Calculated properties

OFR2 predicts that Mg3NbAu4 (P4/mmm, No. 123) has a mean atomic volume of 17.0 A^3/atom.
DFT (PBEsol) predicts that a sheet of Pb2SSe (biaxially strained in plane by +0.8%) (remark: doubtful) has an E_vac − E_VBM of 4.42 eV.
optB88-vdW predicts that Nb2VN3 (R32, No. 155) has an electronic density of states near the Fermi level (within about 0.2 eV) of 0.149 states/eV per atom.
Experiment gives unstrained CaF2 (Fm-3m) a smallest direct gap of 12.1 eV (far-UV reflectance). HSE06 hybrid DFT gives CaF2 (Fm-3m) (-3% biaxial strain in the (110) plane) a computed Eg^dir of 9.691 eV, a direction-averaged hole mass mh (harmonic mean) of 1.829 m₀ and an average in-plane stress (tensile positive) of -4.948 GPa.